DFT results

crystal, space group, system, functional, remark, result, experiment
intermetallic MoAl12, Im-3, "point defect Be(Al), 1-in-48 replacement", SCAN+rVV10, doubtful, density of states within about 0.4 eV of the Fermi level 0.326 states/eV per atom, -
IrPd3Ni4Si8 (iridium palladium nickel silicide), Cm, "neutral point defect V(Pd) (next to 2 Ni, 2 Pd and 6 Si), 32-atom simulation cell, with respect to the elemental phases", DFT (LDA), doubtful: it includes the strain energy of another functional's geometry, formation energy 2.42 eV, -
BP2Ti6, P-62m, "neutral point defect V(P), 27-atom supercell", HISS, -, density of states within about 0.4 eV of the Fermi level 0.378 states/eV per atom, -
As2In3P(100) surface, Imm2, 8.5 Å thick, DFT-PBEsol, -, surface energy 0.58 J/m², -
TaNi9Sb2 (tantalum nickel antimonide), P4/mmm, "point defect W(Ta), 1-in-4 replacement", SOGGA, -, substitution energy 1.37 eV, -
Na3Ca2BiO6 (sodium calcium bismuth oxide), Fddd, "(001) face, 5.0 Å thick", DFT (LDA), -, calculated smallest direct gap 1.484 eV, -
Mo3Se5Te3W, Pm, "point defect I(Te) (site 2 of 3), 1-in-6 replacement", HSE06+D3(BJ), -, substitution energy 0.96 eV, -
Al4As3Ga2N3, P3m1, "point defect Hg(Al) (next to 4 As), 1-in-12 replacement", DFT-PBEsol, -, substitution energy 1.29 eV, -
Pb4SeTe3, P-1, "point defect In(Pb) (next to 1 Se and 5 Te), 1-in-16 replacement", DFT-HSE06, -, calculated gap between filled and empty levels 0.000 eV, -
chalcopyrite CuGaSe2, I-42d, -, HSEsol, -, calculated widest gap near the Fermi level 1.397 eV; calculated gap between filled and empty levels 1.397 eV, "band gap = 1.73 eV (chalcopyrite, low temperature)"
LaYb3S6 (lanthanum ytterbium sulfide), P2_1/m, "point defect As(S) (site 1 of 6), 1-in-24 replacement", DFT-r2SCAN, -, mean distance from the doped site to its 4 nearest neighbours 2.442 Å; change in volume per atom 2.523 %, -
1T-SnSe2, P-3m1, "Ti substituting for Sn, 1 in 9", DFT-HSE06, -, calculated widest gap near the Fermi level 1.023 eV; calculated gap between filled and empty levels 1.023 eV, "undoped SnSe2 (1T layered hexagonal (trigonal), P-3m1): band gap = 1.0 eV (optical absorption)"